formula  symmetry  system  functional  remark  result  observed
B1 SrS  -  neutral H in an interstitial position, 32-atom host supercell  PBE  -  maximum host-atom displacement 0.063 Å  -
Si5P6O25  R-3  neutral O vacancy (site 3 of 5), 36-atom cell  PBE  -  mean radial displacement of the defect's first coordination shell (positive outward) -0.383 Å; maximum host-atom displacement 0.383 Å  -
Pb2TiSnO6  Amm2  neutral O vacancy defect (site 2 of 5), 30-atom host supercell  PBEsol  -  mean radial displacement of the defect's first coordination shell (positive outward) -0.236 Å; maximum host-atom displacement 0.642 Å  -
KNi2Se2  I4/mmm  Mg dopant on a Ni site, site fraction 1/10  r2SCAN  -  ΔE_sub -1.67 eV  -
ZrMo2O8  P-3m1  2D sheet, 2 monolayers  PBE+D3(BJ)  -  electron affinity 5.61 eV  -
Cu2STe  P4mm  sheet, 2 layers  LDA  -  cleaving energy 0.73 J m⁻²  -
CoTiO3  R-3  -  PBEsol  -  atomic volume 10.0 Å³/atom  volume 10.27 Å³/atom (diffraction)
Mo2SSe3  P3m1  P dopant on a S site, site fraction 1/4  LDA  doubtful: it includes the strain energy of another functional's geometry  ΔE_sub 1.58 eV  -
Cs2FI  R-3m  (11-20) surface plane, 4.8 Å thick film  PBEsol  -  ionisation energy 4.75 eV  -
nevskite (BiSe)  -  Mo dopant on a Bi site (site 1 of 3), site fraction 1/18  rev-vdW-DF2  -  ΔE_sub 3.18 eV  -
Sr3Mg5AlSb6  C2/m  far pair  MACE-MPA-0+D3(BJ) (machine-learned potential)  -  binding energy Eb of the defect pair (negative for attraction) 0.088 eV  -
Hg2STe  R3m  (11-20) surface, 6.6 Å film  PBEsol  -  electron affinity 4.42 eV  -
FeNiB  Fmmm  (110) surface plane, 7.1 Å thick film  MACE-MPA-0 (machine-learned potential)  -  surface energy σ 2.61 J m⁻²  -
In3GaS4  Cm  2D sheet, 2 monolayers  rev-vdW-DF2  doubtful  electron affinity 5.10 eV  -
HgZn3S4  P-4m2  neutral S on the Hg site, biaxially strained by +1.2% in the (001) plane (ordered-cell indices), supercell of 32 atoms, chemical potentials of the pure elements  PBEsol+D3(BJ)  doubtful: it includes the strain energy of another functional's geometry  formation energy E_f 1.96 eV  -
HfPtSe2Te2  P3m1  neutral Hf vacancy defect, 24-atom host supercell  LDA  -  DOS near EF (about ±0.4 eV) 0.353 states/eV per atom  -
In4P2AsSb  R3m  neutral Sb on the As site, 32-atom host supercell  r2SCAN  -  calculated gap between the highest occupied and lowest unoccupied levels 0.000 eV  -
WMoS3Se  P3m1  neutral S on the Mo site, pure-element reservoirs, 24-atom supercell  PET-OMat-S+D3(BJ) (machine-learned potential)  -  formation energy E_f 5.36 eV  -
AgCuAl  P3m1  (11-20) surface, 4.2 Å film  PBEsol  -  calculated electronic band gap 0.00 eV  -
Pd2Al3  C2/m  Ag dopant on a Pd site, doped at 1 in 12, biaxially strained by -1.5% in the (11-20) plane  PET-MAD-S 1.6 (machine-learned potential)  -  ΔE_sub 1.91 eV  -
HfTaNbC3  Imm2  (010) surface plane, 4.5 Å thick film  rev-vdW-DF2  -  DOS near EF (about ±0.2 eV) 0.384 states/eV per atom  -
L10 PdZn  P4/mmm  (101) surface, 17.7 Å film  r2SCAN  -  calculated electronic band gap 0.00 eV  -
LiI  -  (110) film, about 11 Å thick  HSE06@PBE  -  electron affinity 1.94 eV  -
AgCuO2  C2/m  -  PBE  -  lattice constant a 6.651 Å; b 2.832 Å; lattice parameter c 5.996 Å; theoretical density 6.457 g/cm3; mean nearest-neighbour distance 1.943 Å; angle between the a and c axes of the conventional cell 112.1 °  a = 6.062, b = 2.802, c = 5.859 Å (powder X-ray diffraction, on the paper's own axes)
Ge9Sn  R3m  neutral Ge vacancy defect (site 4 of 9), 30-atom host supercell  r2SCAN  -  DOS near EF (about ±0.4 eV) 0.213 states/eV per atom  -
chalcopyrite CdGeAs2  I-42d  (110) surface, 12.6 Å film  PBEsol  -  ionisation energy 4.99 eV  -
Pb3Hf3N8  Imm2  S dopant on a N site (site 4 of 4), site fraction 1/16  MACE-MPA-0 (machine-learned potential)  -  ΔE_sub -0.64 eV  -
Sn3STe2  P-3m1  -  MACE-MPA-0 (machine-learned potential)  -  C44 31.96 GPa; Poisson's ratio (Hill) 0.294; vL (polycrystal) 3.419 km/s; aggregate shear-wave velocity VS 1.845 km/s; θD from elastic constants 197.3 K  -
Mo4SSe7  Cm  2D sheet, 1 ML  rev-vdW-DF2  -  directionally averaged hole effective mass (harmonic mean) 0.658 m_e  -
gray As  R-3m  neutral As vacancy, 32-atom cell, from the pure elements  PBE+D3(BJ)  -  formation energy E_f 1.66 eV  -
GeBi2Sb2Te7  P-3m1  neutral Sb on the Bi site, pure-element reservoirs, 36-atom supercell  SevenNet-l3i5 (machine-learned potential)  doubtful: it includes the strain energy of another functional's geometry  formation energy E_f 0.21 eV  -
MgZnO2  R-3m  neutral O vacancy defect, pure-element reservoirs, 52-atom supercell  PBEsol  -  formation energy E_f 5.15 eV  -